Calculated properties

InAuTi (F-43m) by HSE06 → calculated direct gap Eg,dir 1.175 eV, harmonic mean of the directional hole effective masses 1.126 m_0
2H-silicon by GFN1-xTB (tight binding) → atomic volume 22.0 Å³ per atom; vs experiment: Si (Fd-3m): volume 20.02 Å³/atom (298 K, diffraction)
SrS2O6 (strontium dithionate) (R3) by r2SCAN+D3(BJ)-ATM → heat of formation -1.90 eV atom⁻¹
AlB2-type niobium diboride (P6/mmm), -0.8% isotropic strain within the (10-10) plane by PBEsol+SOC → atomic volume 9.0 Å³ per atom
SnPdNi2 (Cmcm) by LDA → near-Fermi-level density of states (DOS, window half-width ≈ 0.2 eV) 0.518 states/eV per atom
P2S3 (P21/c) by r2SCAN+D3(BJ) → heat of formation -0.25 eV atom⁻¹; vs experiment: P2S3 (phase not stated): formation enthalpy -19.2 kcal/mol (298 K)
BiK2LiCl6 (R3) by PBEsol (remark: without LO-TO splitting) → highest optical phonon frequency at Γ 263 cm⁻¹
Sr3SeTe2 (Immm) by HSE06 → calculated bandgap energy 2.54 eV
GaBF4 (I-42m) by PET-MAD-S 1.6 (machine-learned potential) → heat of formation -2.62 eV atom⁻¹
SnTi2HfC4 (P3m1) by PBEsol → stiffness matrix element C13 118.7 GPa, stiffness matrix element C33 164.0 GPa, stiffness matrix element C44 58.24 GPa, Poisson's ratio νH in the Hill approximation 0.352, speed of sound (longitudinal, polycrystalline) 5.818 km s⁻¹, transverse elastic wave velocity in the polycrystal 2.781 km s⁻¹
PdSb2 (palladium diantimonide) (Pnnm), under uniaxial strain of -1.2% in the [010] direction by r²SCAN (remark: without LO-TO splitting) → highest optical phonon frequency at Γ 206 cm⁻¹
Ag2Sb (Fm-3m) by MACE-MPA-0 (machine-learned potential) → atomic volume 23.8 Å³ per atom
Cs2MoOBr5 (I4mm), -3% biaxial strain in the (001) plane by HSE06 → lattice parameter along the a axis 7.505 angstrom, unit-cell edge length c 11.19 angstrom, density 4.095 g/cm^3, mean distance to the closest neighbouring atom 2.645 angstrom, smallest first-neighbour distance of cesium 3.761 angstrom, maximum first-shell bond length around cesium 3.866 angstrom
2H-tin disulfide (P-3m1), at 3 GPa by rev-vdW-DF2 (remark: doubtful: two programs disagree under rev-vdW-DF2) → lattice thermal conductivity in the c direction at 300 K 3.860 W/(m·K); vs experiment: SnS2 (P-3m1): thermal conductivity 3.45 W/(m K) (nanostructure, 16 nm, in the basal plane, 295 K, microfabricated thermoelectric measurement platform)
Mn2FeSi (F-43m) by PBEsol+SOC (remark: not the ground state; doubtful) → net spin moment 0.50 μ_B/atom
AuK4Br2Cl (P2/m), with the lattice vectors of Rb4AuBr2Cl by r²SCAN (remark: without LO-TO splitting) → highest optical phonon frequency at Γ 127 cm⁻¹
In2La3 (Immm) by r²SCAN → maximum first-shell bond length around indium 3.481 angstrom
KRbH2F4 (I422) by PET-MAD-S 1.6 (machine-learned potential) → stiffness matrix element C44 10.22 GPa, Poisson's ratio νH in the Hill approximation 0.323, speed of sound (longitudinal, polycrystalline) 4.026 km s⁻¹, transverse elastic wave velocity in the polycrystal 2.058 km s⁻¹, Debye temperature from elastic constants 282.1 K
Sn3Mg2S5 (R-3m) by rev-vdW-DF2 → near-Fermi-level density of states (DOS, window half-width ≈ 0.2 eV) 0.031 states/eV per atom
Li3ClI2 (Imm2), -0.75% isotropic strain within the (001) plane by PBEsol → E_strained − E_unstrained 0.149 meV per atom, average in-plane normal stress (+ tensile, − compressive) -0.117 GPa
SnNBr (P4/nmm) by PBEsol (remark: doubtful) → near-Fermi-level density of states (DOS, window half-width ≈ 0.2 eV) 0.350 states/eV per atom
ZnMg5O6 (P4/mmm), at 4.5 GPa by PBEsol (remark: without LO-TO splitting) → highest optical phonon frequency at Γ 666 cm⁻¹
AuLiPd2Sc2 (Amm2) by PBEsol (remark: without LO-TO splitting) → highest optical phonon frequency at Γ 420 cm⁻¹
Ga2In2PAs3 (P3m1) by PET-OMAD-S (machine-learned potential) (remark: without LO-TO splitting) → highest optical phonon frequency at Γ 315 cm⁻¹